{"formula": "NbTiSr2O6", "sg": "P4/mmm", "case": "under biaxial strain of -3% in the (001) plane", "xc": "MACE-MPA-0 (machine-learned potential)", "E_strain [meV/atom]": 28.84, "average in-plane normal stress (+ tensile, − compressive) [GPa]": -12.80}
{"formula": "Sn2SeTe", "sg": "R-3m", "case": "+6.75% shear strain between [1-100] and [0001]", "xc": "HSEsol", "computed VBM–CBM gap [eV]": 0.0}
{"formula": "TiSnO3", "sg": "Amm2", "xc": "MACE-MPA-0 (machine-learned potential)", "frequency of the lowest Γ-point optical mode (negative values denote imaginary frequencies) [cm-1]": 24.59}
{"formula": "WZr4C5", "sg": "R-3m", "xc": "MACE-MPA-0 (machine-learned potential)", "formation energy [eV/atom]": -0.7}
{"formula": "GeSiSb2O", "sg": "Cc", "case": "+2% uniaxial strain along [001]", "xc": "DFT-PBEsol", "E_strain [meV/atom]": 1.174, "uniaxial stress σ (positive in tension) [GPa]": 0.870}
{"formula": "Cd6SeSTe4", "sg": "P3", "case": "+2.4% strain applied along the [1-100] axis", "xc": "Stillinger-Weber (force field)", "volume per atom [Å^3/atom]": 32}
{"formula": "NiCuF4", "sg": "Cmmm", "xc": "DFT-PBE", "formation energy [eV/atom]": -1.6}
{"formula": "TiTaCV", "sg": "R3m", "xc": "MACE-MPA-0 (machine-learned potential)", "remark": "without LO-TO splitting", "maximum zone-center phonon frequency (no LO-TO splitting) [cm-1]": 579}
{"formula": "Ti2YLaO6", "sg": "P-3m1", "xc": "DFT (LDA)", "remark": "doubtful", "DOS within ~0.2 eV of EF [states/eV per atom]": 0.438}
{"formula": "AlBiN2", "sg": "R-3m", "case": "at a pressure of 12 GPa", "xc": "DFT-PBEsol", "computed VBM–CBM gap [eV]": 0.0}
{"formula": "MoTeSe", "sg": "R3m", "case": "+3% biaxial strain in the (0001) plane", "xc": "PBE+D3(BJ)", "E_strain [meV/atom]": 20.32, "average in-plane normal stress (+ tensile, − compressive) [GPa]": 4.952}
{"formula": "wurtzite LiBr", "case": "-3% strain applied along the [1-100] axis", "xc": "DFT-PBEsol", "E_strain [meV/atom]": 1.156, "uniaxial stress σ (positive in tension) [GPa]": -0.461}
{"formula": "Pb2ZrHfO6", "sg": "P4mm", "xc": "SevenNet-0 (machine-learned potential)", "formation energy [eV/atom]": -2.5}
{"formula": "wurtzite CdTe", "experiment": "CdTe (F-43m): volume 34.01 Å³/atom (diffraction)", "xc": "DFT-r2SCAN", "volume per atom [Å^3/atom]": 35}
{"formula": "Ga5N4As", "sg": "R3m", "xc": "DFT-r2SCAN", "computed VBM–CBM gap [eV]": 0.0}
{"formula": "Ru2LaKO6", "sg": "I-42m", "case": "under biaxial strain of +1.5% in the (001) plane", "xc": "DFT-r2SCAN", "lattice parameter along the a axis [Å]": 5.598, "unit cell dimension c [Å]": 7.896, "D_calc [g/cm^3]": 6.391, "nearest-neighbor distance averaged over all atoms [Å]": 2.108, "minimum first-shell distance around Ru [Å]": 1.974, "longest Ru bond length in the first coordination shell [Å]": 2.012}
{"formula": "GeSi2O6", "sg": "C2", "case": "-1.5% biaxial strain in the (100) plane", "xc": "DFT-PBE", "volume per atom [Å^3/atom]": 13}
{"formula": "TiSiC2", "sg": "P3m1", "case": "(11-20) plane strained biaxially by +1.6%, remaining dimensions unchanged", "xc": "DFT (LDA)", "remark": "doubtful: the k-points may have missed a band edge, or a crossing of bands", "computed VBM–CBM gap [eV]": 1.0}
{"formula": "Ni7Sc2Eu2Ge2", "sg": "Pbam", "xc": "PBE+U", "formation energy [eV/atom]": -0.4}
{"formula": "Sb2Se2Te", "case": "2D sheet, both in-plane lattice constants changed by -1.5%", "xc": "DFT-HSE06", "computed VBM–CBM gap [eV]": 1.1}
{"formula": "Mn2PAs", "sg": "Pmc2_1", "case": "under biaxial strain of +0.75% in the (001) plane", "xc": "SevenNet-0 (machine-learned potential)", "E_strain [meV/atom]": 0.642, "average in-plane normal stress (+ tensile, − compressive) [GPa]": 1.072}
{"formula": "InGa7PAs7", "sg": "Cm", "xc": "DFT-PBE", "remark": "doubtful: the gap is so narrow that the bands may be crossed or inverted", "computed minimum direct band gap [eV]": 0.030}
{"formula": "α-MoSi2", "sg": "I4/mmm", "xc": "DFT-PBEsol", "frequency of the lowest Γ-point optical mode (negative values denote imaginary frequencies) [cm-1]": 277.9}
{"formula": "HfTiSi", "sg": "P6_3/mmc", "case": "under biaxial strain of -1.2% in the (0001) plane", "xc": "DFT-r2SCAN", "remark": "doubtful", "DOS within ~0.2 eV of EF [states/eV per atom]": 0.305}
{"formula": "Pb2STe", "sg": "R-3m", "xc": "B3LYP", "computed minimum direct band gap [eV]": 1.391}
{"formula": "LiNbO3-type SnMgO3", "case": "-2% strain applied along the [0001] axis", "xc": "rigid-ion Morse (force field)", "E_strain [meV/atom]": 3.176, "uniaxial stress σ (positive in tension) [GPa]": -4.480}
{"formula": "Ti2SiGe", "sg": "P-6m2", "xc": "DFT-r2SCAN", "remark": "doubtful: it includes the strain energy of another functional's geometry", "formation energy [eV/atom]": -0.4}
{"formula": "orthorhombic AlYO3", "case": "-1% strain applied along the [001] axis", "xc": "DFT-PBEsol", "hole conductivity effective mass (directional harmonic mean) [mₑ]": 1.003, "E_strain [meV/atom]": 0.971, "uniaxial stress σ (positive in tension) [GPa]": -2.870}
{"formula": "GaAlSc2Cd2O8", "sg": "Pm", "case": "fixed Mg2Sc2AlGaO8 cell", "xc": "DFT-PBEsol", "nearest-neighbor distance averaged over all atoms [Å]": 1.909, "average distance from the Cd site to its 4 nearest neighbors [Å]": 2.082}
{"formula": "Zn3Mg2O5", "sg": "Imm2", "case": "uniaxial ε_[100] = -4.5%, ε⊥ = 0", "xc": "DFT-PBEsol", "remark": "doubtful", "hole conductivity effective mass (directional harmonic mean) [mₑ]": 0.825}
{"formula": "ThNi2", "sg": "Fd-3m", "experiment": "ThNi2 (P6/mmm): volume 17.50 Å³/atom (diffraction)", "xc": "DFT-PBEsol", "volume per atom [Å^3/atom]": 16}
{"formula": "CuAgS", "sg": "Cmcm", "case": "(100) plane strained biaxially by +2.25%, remaining dimensions unchanged", "xc": "DFT-PBEsol", "nearest-neighbor distance averaged over all atoms [Å]": 2.314, "minimum first-shell distance around Ag [Å]": 2.412, "longest Ag bond length in the first coordination shell [Å]": 2.412}